DFT results

Task: estimate the PET-OMat-S (machine-learned potential) result for Hf3MoN4 (Imm2).
Answer: B0 266 GPa

Q: What does DFT (PBE) give for Na3ZnYSe4 (P-43m)?
A: The calculated density is 3.493 g/cm³, the mean nearest-neighbour distance is 2.719 Å, the a-axis lattice constant is 6.352 Å and the average distance from the Zn site to its 4 nearest neighbors is 2.694 Å.

Task: estimate the PBE+D3(BJ) result for a sheet of BiSbS3.
Answer: ionization energy 5.80 eV

Task: estimate the PBE+D3(BJ) result for In3GaTeSe3 (P3m1) (uniaxial [0001] strain of +2%, laterally clamped).
Answer: mean nearest-neighbour distance 2.659 Å, minimum first-shell coordination distance d_min of Ga 2.630 Å and d_max from Ga to its first coordination shell 2.676 Å

Q: What does SevenNet-l3i5 (machine-learned potential) give for HfTaCSi (R3m) (remark: without LO-TO splitting)?
A: The top zone-centre optical mode is 549 1/cm.

Q: What does PBE+U give for Eu4Sm5Ga4 (I4/m)?
A: The a-axis lattice constant is 12.19 Å and the c-axis lattice parameter is 5.281 Å.

Task: estimate the DFT (r2SCAN) result for WMoS2Se2 (P-6m2).
Answer: CBM effective mass 0.63 m₀

Task: estimate the DFT (PBE) result for ScCu2GaO4 (P-3m1) (biaxially strained by -1.5% in the (0001) plane) (remark: doubtful).
Answer: harmonic average of the effective mass of holes over crystal directions 1.280 m₀

Task: estimate the DFT (PBEsol) result for cubic double perovskite strontium zinc tungstate (under an applied pressure of 4 GPa).
Answer: V/N 12.2 Å^3/atom
Measurements on Sr2ZnWO6 (Fm-3m) at ambient pressure find a volume of 12.59 Å³/atom (diffraction).

Task: estimate the PBE+D3(BJ) result for 1T-hafnium disulfide (P-3m1) (biaxially strained by +1.6% in the (0001) plane).
Answer: ε(0) 30.3
Experiment gives unstrained HfS2 (CdI2 type, P-3m1) a static permittivity of 23.1 (in the basal plane, 298 K, from oscillator fit to reflectance, infrared reflectance).

Task: estimate the DFT (r2SCAN) result for Hf3ZrTiN5 (Imm2) (biaxially strained by +0.75% in the (001) plane).
Answer: a-axis lattice constant 3.194 Å, unit-cell parameter b 4.520 Å, c-axis lattice parameter 15.79 Å, calculated density 10.85 g/cm³, mean nearest-neighbour distance 2.225 Å and minimum first-shell coordination distance d_min of Zr 2.252 Å

Q: What does DFT (PBEsol) give for Ti2Hf3Nb2C7 (Imm2) (under an applied pressure of 10 GPa)?
A: The V/N is 10.8 Å^3/atom.

Q: What does PBE+U give for Ca2CuCo2O5 (C2)?
A: The V/N is 12.0 Å^3/atom.

Q: What does PBE+D3(BJ) give for W4S5Se3 (P3m1) (biaxially strained by -1% in the (0001) plane)?
A: The strain along the (0001) plane normal is 0.351 %.

Q: What does DFT (PBE) give for 211 MAX phase Ti2AlC?
A: The V/N is 14.0 Å^3/atom.

Q: What does DFT (LDA) give for HfTi3AlN3 (P-3m1) (uniaxially strained by +2.4% along [0001])?
A: The mean transverse strain ε_trans is -0.533 %.